Computed values

crystal & space group & case & method & remark & result & measured \\
\hline
C$_{2}$GaV & P3m1, #156 & +4.5% uniaxial strain parallel to [0001] & DFT (PBEsol) & - & calculated band gap 0.00 eV & - \\
β-Br$_{4}$Si & - & -0.75% uniaxial strain parallel to [001] & rev-vdW-DF2 & doubtful & hole mass (harmonic mean over directions) 2.893 m_e & - \\
CoMn & Pm$\bar{3}$m, #221 & - & MEAM (force field) & - & longitudinal speed of sound in a polycrystal 5.148 km/s; transverse speed of sound in a polycrystal 1.977 km/s; elastic Debye temperature 296.8 K & - \\
NaZn$_{13}$ & Fm$\bar{3}$c, #226 & - & BLYP & - & density of states within about 0.4 eV of the Fermi level 0.149 states/eV per atom & - \\
C$_{2}$SiW & P3m1, #156 & - & SevenNet-0 (machine-learned potential) & - & shear modulus (Hill average) 32.22 GPa; Young's modulus (Hill average) 92.35 GPa; elastic constant C11 301.1 GPa; elastic constant C12 155.6 GPa; elastic constant C13 198.5 GPa; elastic constant C33 405.6 GPa & - \\
PbZn2Sb & #6 & - & revPBE & - & volume 24.0 Å³ per atom & - \\
shandite Co$_{3}$S$_{2}$Sn$_{2}$ & - & (11$\bar{2}$0) plane strained biaxially by -1% & DFT (PBEsol) & - & strain normal to the (11-20) plane 0.834 % & - \\
CrMoTe$_{4}$ & P$\bar{6}$m2, #187 & strained +2.25% in shear between [11$\bar{2}$0] and [1$\bar{1}$00] & rev-vdW-DF2 & - & net moment 0.34 μB per atom & - \\
GaAlNP & P3m1 & +1% biaxial strain in the (0001) plane & DFT (r2SCAN) & - & volume 15.3 Å³ per atom & - \\
O$_{2}$Te & P2$_{1}$2$_{1}$2$_{1}$, #19 & - & DFT (PBEsol) & - & energy of formation -1.11 eV per atom & O2Te (P41212): formation enthalpy -77.69 kcal/mol (298 K) \\
NbW3S8 & P-6m2 & -1% uniaxial strain along [0001] & DFT (PBEsol) & - & density of states within about 0.4 eV of the Fermi level 0.186 states/eV per atom & - \\
ReMo3Se8 & #25 & - & optB88-vdW & - & density of states within about 0.4 eV of the Fermi level 0.248 states/eV per atom & - \\
CoNiO$_{3}$ & R$\bar{3}$, #148 & (0001) plane strained biaxially by -3% & DFT-LDA & - & calculated band gap 0.00 eV & - \\
SnGeO2 & Cmc21 & - & SCAN & - & calculated band gap 1.76 eV & - \\
TiReSe3Te & P3m1 & at 6 GPa & DFT-LDA & - & density of states within about 0.2 eV of the Fermi level 0.775 states/eV per atom & - \\
MgPb$_{3}$S$_{5}$Sn & I4mm, #107 & - & DFT (PBEsol) & - & hole mass (harmonic mean over directions) 0.198 m_e & - \\
ordered Ge$_{0.875}$Sn$_{0.125}$ & P3m1, #156 & (0001) plane strained biaxially by +1% & DFT-LDA & - & energy relative to the unstrained cell 2.077 meV/atom; mean in-plane stress, positive in tension 1.409 GPa & - \\
Cl$_{6}$InK$_{3}$ & Fm$\bar{3}$m, #225 & - & DFT-LDA & - & volume 28.9 Å³ per atom & Cl6InK3 (P21/c): volume 27.65 Å³/atom (295 K, diffraction) \\
HgMgS$_{3}$Zn & P3m1, #156 & (0001) plane strained biaxially by -0.8% & DFT (PBEsol) & - & calculated band gap 0.87 eV & - \\
GeSb & Fm$\bar{3}$m, #225 & (001) plane strained biaxially by +1% & DFT (r2SCAN) & doubtful & density of states at the Fermi level 0.478 states/eV per atom & - \\
H$_{2}$NiO$_{2}$ & P$\bar{3}$m1, #164 & external pressure of 1 GPa & r²SCAN+rVV10 & - & change in volume -1.348 % & - \\
vacancy-ordered double perovskite Cs$_{2}$I$_{6}$Te & - & - & HSE06@PBE & - & calculated band gap 1.95 eV & optical gap 1.59 eV (approximate, UV-visible diffuse reflectance) \\
LiSbHf2O6 & I-42m & - & MACE-MPA-0 (machine-learned potential) & - & lowest optical phonon at the zone centre (negative if imaginary) -237.4 cm⁻¹ & - \\
Ge3Si3N8 & Imm2 & +3% biaxial strain in the (001) plane & PBE+D3 & - & hole mass (harmonic mean over directions) 0.727 m_e & - \\
ordered WSe$_{0.5}$Te$_{1.5}$ & P$\bar{6}$m2, #187 & P3m1 chemical order, 15% hetero-pairs & optB88-vdW & - & mean electron mass 0.46 electron masses & - \\
GaLu$_{2}$Mg & Fm$\bar{3}$m, #225 & at the lattice parameters of MgLu$_{2}$Al & r²SCAN+rVV10 & - & bulk modulus 57 GPa & - \\
hexagonal BaCl$_{2}$ & - & -2% uniaxial strain parallel to [0001] & DFT (PBE) & - & volume 29.9 Å³ per atom & unstrained BaCl2 (Fm-3m): volume 32.95 Å³/atom (diffraction) \\
AuLiS & Fddd, #70 & (100) plane strained biaxially by +2% & DFT-LDA & - & energy relative to the unstrained cell 2.549 meV/atom; mean in-plane stress, positive in tension 1.162 GPa & - \\
Ba$_{3}$S$_{4}$Sn & Pm$\bar{3}$m, #221 & - & DFT (r2SCAN) & - & calculated band gap 1.20 eV & - \\
cubic InN & - & (001) plane strained biaxially by -0.8% & PET-MAD-S 1.6 (machine-learned potential) & - & energy relative to the unstrained cell 0.747 meV/atom; mean in-plane stress, positive in tension -1.020 GPa & - \\
C$_{5}$NNb$_{6}$ & C2/m, #12 & - & PET-OMat-S (machine-learned potential) & without LO-TO splitting & top optical phonon 633 cm⁻¹ & - \\
FeNiPdPt & Cmmm, #65 & - & PET-OMat-S (machine-learned potential) & - & shear modulus (Hill average) 63.60 GPa; Young's modulus (Hill average) 168.1 GPa & - \\